Simulation summary

[HSE06] Hf2Sn (space group I4/mcm): volume = 22 Å3/atom
[SevenNet-0 (machine-learned potential)] V6SnSb (space group Pm-3): volume = 15 Å3/atom
[PBEsol] NbRu2Al (space group P4/mmm), P4/mmm chemical order, 67% hetero-pairs: volume = 14 Å3/atom; vs lab value: NbRu2Al (Fm-3m): volume = 14.43 Å³/atom (diffraction)
[r2SCAN+D3(BJ)-ATM] thiourea (CH4N2S) phase VI (space group Pnma), 2 GPa: volume = 9 Å3/atom